Simulation summary

ordered Sn0.2Si0.8C [I-4m2, tetragonal] / GFN1-xTB (tight binding) / second-order elastic constant C13: 134.3 GPa / second-order elastic constant C33: 298.2 GPa / second-order elastic constant C44: 142.0 GPa / ν_VRH: 0.247 / empirical Vickers hardness estimate: 18.07 GPa / polycrystalline longitudinal sound velocity: 9.264 km s⁻¹
TiIrSi2 [P21/m, monoclinic], (001)-plane biaxial strain: +1% / PET-MAD-S 1.6 (machine-learned potential) / energy difference ΔE with respect to the unstrained lattice: 1.826 meV atom⁻¹ / average in-plane stress (tensile positive): 2.084 GPa
CoNi3Si8 [Pmmm, orthorhombic] / DFT (PBEsol) / a: 3.794 Å / b: 5.341 Å / cell length c: 7.583 Å / crystal density: 4.969 g/cm^3 / mean nearest-neighbor separation: 2.304 Å / shortest bond length from Co to its first coordination sphere: 2.293 Å
magnesium metagermanate [Cm, monoclinic], +0.5% [100] uniaxial strain / PET-OMat-S+D3(BJ) (machine-learned potential) / cell volume per atom: 11.0 Å3/atom; vs experiment: unstrained MgGeO3 (C2/c): volume 10.88 Å³/atom (293 K, diffraction)
Ho9VRe3Pb [P63/mmc, hexagonal] / DFT (PBE) / a: 9.812 Å / cell length c: 8.363 Å
cubic perovskite KNiF3 [Pm-3m], +1.5% biaxial strain in the (001) plane / PBEsol+U (remark: not the ground state) / min. optical phonon freq. at Γ (imag. as negative): 122.3 1/cm
ordered InP0.5Sb0.5 [R3m, rhombohedral], under biaxial strain of +2% in the (0001) plane, other dimensions fixed / DFT (PBE) / average DOS within approximately ±0.2 eV of the Fermi level: 0.065 states/eV per atom / average in-plane stress (tensile positive): 1.934 GPa
Ga2AlPAs2 [P3m1, trigonal] / MACE-MPA-0 (machine-learned potential) / second-order elastic constant C44: 33.42 GPa
RhCo [P-6m2, hexagonal], (11-20)-plane biaxial strain: +1.5% / DFT (r2SCAN) / total density of states (TDOS) at E_F: 0.746 states/eV per atom / average Fermi velocity: 4.790 10⁵ m/s / DOS spin polarization near E_F: -52.30 % / max. atomic spin moment m_s: 2.193 μB
Ge3SiO8 [C2/m] / DFT (PBE) / m_e*: 0.28 m₀
In3AlGa2P6 [P31m, trigonal] / DFT (PBEsol) / crystal density: 4.241 g/cm^3 / mean nearest-neighbor separation: 2.407 Å / a: 6.912 Å / cell length c: 6.592 Å / average P-site bond length (4 nearest neighbors): 2.455 Å
ordered TiNiGe0.5Si0.5 [P21/m, monoclinic], (010)-plane biaxial strain: +0.5% / DFT (r2SCAN) / energy difference ΔE with respect to the unstrained lattice: 0.563 meV atom⁻¹ / average in-plane stress (tensile positive): 1.422 GPa